La$_{3}$GaO(110) [#123], 5.3 Å thick layer / DFT (PBEsol) / density of states within about 0.2 eV of the Fermi level: 0.890 states/eV per atom
L12 Au$_{3}$Cu(311), 4.8 Å thick layer / hybrid DFT (HSE06) / density of states within about 0.2 eV of the Fermi level: 0.220 states/eV per atom
Rh$_{2}$Al$_{3}$(10$\bar{1}$0) [#164], 10.8 Å thick layer / DFT (r2SCAN) (remark: doubtful) / density of states within about 0.2 eV of the Fermi level: 0.448 states/eV per atom
silver(II) sulphate(100) [#82], 11.7 Å thick layer / DFT (LDA) / density of states within about 0.2 eV of the Fermi level: 0.629 states/eV per atom
Rh3Cu7 [C2/m], (110) surface, 3.5 Å film / DFT (PBEsol) / density of states within about 0.2 eV of the Fermi level: 1.354 states/eV per atom
zirconium boride, (10$\bar{1}$1)-oriented film, approximately 13 Å thick, with Ta on the outermost Zr sites / DFT (r2SCAN) / density of states within about 0.2 eV of the Fermi level: 0.151 states/eV per atom
Co$_{2}$PtNi$_{8}$(100) [#12], 12.3 Å thick layer / DFT (r2SCAN) / density of states within about 0.2 eV of the Fermi level: 1.067 states/eV per atom / spin polarisation near the Fermi level: -72.34 % / largest spin moment on one atom: 2.193 μB
In2AsSb [P4/nmm] / DFT (r2SCAN) (remark: doubtful) / density of states within about 0.2 eV of the Fermi level: 0.311 states/eV per atom
RhZn2Al6 [P-62m] / DFT (LDA) / density of states within about 0.2 eV of the Fermi level: 0.324 states/eV per atom
1T-niobium(IV) telluride, atomically thin sheet, 1L / rVV10 / density of states within about 0.2 eV of the Fermi level: 0.791 states/eV per atom
Mg$_{7}$Sn(100) [#139], 4.5 Å thick layer / BEEF-vdW (remark: doubtful) / density of states within about 0.2 eV of the Fermi level: 0.673 states/eV per atom
Zr3Fe [P4/mmm], (110) surface, 6.8 Å film / DFT (r2SCAN) / density of states within about 0.2 eV of the Fermi level: 0.878 states/eV per atom / spin polarisation near the Fermi level: -13.76 %
SrMg$_{2}$Au(110) [#63], 12.3 Å thick layer / hybrid DFT (HSE06) / density of states within about 0.2 eV of the Fermi level: 0.601 states/eV per atom
W$_{3}$MoN$_{4}$(110) [#31], 8.1 Å thick layer / HISS / density of states within about 0.2 eV of the Fermi level: 0.344 states/eV per atom
Sc$_{2}$Zn$_{2}$Sn(100) [#127], 10.2 Å thick layer / r²SCAN+SOC / density of states within about 0.2 eV of the Fermi level: 0.642 states/eV per atom
BaZn$_{2}$AsSb [#129] / r²SCAN+SOC / density of states within about 0.2 eV of the Fermi level: 0.241 states/eV per atom
Ta$_{4}$NbIr$_{5}$ [#123] / DFT (r2SCAN) / density of states within about 0.2 eV of the Fermi level: 0.749 states/eV per atom
CeNi$_{2}$P$_{2}$(100) [#139], 5.8 Å thick layer / DFT (r2SCAN) (remark: doubtful: the cells may be in different spin or electronic states, so their differences needn't come from the stated change) / density of states within about 0.2 eV of the Fermi level: 1.279 states/eV per atom
Hf$_{3}$TiIn(110) [#63], 8.1 Å thick layer / DFT (r2SCAN) / density of states within about 0.2 eV of the Fermi level: 1.292 states/eV per atom
B19 TiPd [Pmma], (100) surface, 9.1 Å film / DFT (r2SCAN) / density of states within about 0.2 eV of the Fermi level: 1.285 states/eV per atom
MgRuRhSi(110) [#216], 12.6 Å thick layer / DFT (LDA) (remark: doubtful) / density of states within about 0.2 eV of the Fermi level: 0.593 states/eV per atom
Mg$_{2}$Hf$_{2}$Pt$_{3}$ [#166] / r²SCAN+D3(BJ)-ATM / density of states within about 0.2 eV of the Fermi level: 0.371 states/eV per atom
BaMn$_{2}$Ge$_{2}$ [#139] / PBEsol+SOC / density of states within about 0.2 eV of the Fermi level: 0.609 states/eV per atom / largest spin moment on one atom: 2.274 μB / largest orbital moment on one atom, in size: 0.029 μB [observed: ordered moment = 3.6 μB (for Mn, roughly, at 2 K, by neutron diffraction)]
LaRhP(110) [#109], 4.3 Å thick layer / hybrid DFT (HSE06) / density of states within about 0.2 eV of the Fermi level: 0.529 states/eV per atom